Simulation summary

## tetragonal ordered Sn0.5Ge0.5O2 (I-4m2), at p = 5 GPa
TASK results
theoretical band gap: 3.13 eV

## antifluorite Na2Se (Fm-3m)
B3PW91 results
theoretical band gap: 3.42 eV

## monoclinic ordered Hf0.5Ti0.5Se2 (C2/m)
HSE06+D3(BJ) results
theoretical band gap: 0.22 eV

## monoclinic ordered Sc0.5In0.25Al0.25N (Pm), +1.5% (010) biaxial strain, out-of-plane dimension fixed
HSE06 results
theoretical band gap: 2.79 eV

## tetragonal ordered Mg0.8Zn0.2O (I4/m)
PBEsol0 results
theoretical band gap: 5.99 eV

## wurtzite InP (P63mc), +0.5% uniaxial strain along [1-100]
rMGGAC results
remark: doubtful: the run may have ended in a false, metastable or unconverged electronic or spin state
theoretical band gap: 1.98 eV
lab value: InP (P63mc): band gap 1.42 eV (nanostructure, 300 K, photoluminescence)

## tetragonal In2AlNAs2 (I-4m2), biaxially strained by +1% in the (001) plane
WC results
theoretical band gap: 0.00 eV

## tetragonal BeZnS2 (P-4m2), at p = 6 GPa
WC results
theoretical band gap: 2.77 eV